Simulation summary

Crystal; Space group; Case; measured; Method; Calculated smallest direct gap [eV]
wurtzite BP; P63mc; -3.6% uniaxial strain along [0001]; BP (F-43m): smallest direct gap 4.25 eV (film, photo- and electroreflectance); r2SCAN+D3(BJ); 2.686
AlInMgTe4; I-4, No. 82; ε = +2% along [100], all other strain components zero; -; PBE0-1/3; 3.476
Zr2La2O5Te2; I4/mmm, No. 139; under 3 GPa pressure; -; DFT (LDA); 0.574
KRbCa2AsSb; P4mm; -; -; DFT (LDA); 1.238
IrTaSi; F-43m, No. 216; under biaxial strain of -2.25% in the (001) plane; -; DD-r2SCANH; 1.779
Ga4Al3P7; R3m; on the lattice of Ga4Al3As7; -; DFT (r2SCAN); 1.689
ordered Al0.25Ga0.75OF; P3m1, No. 156; -; -; PBEsol+D3; 2.661
La4Te3SeS3; C2, No. 5; in the unit cell of Y4Te3SeS3; -; hybrid DFT (HSE06); 2.241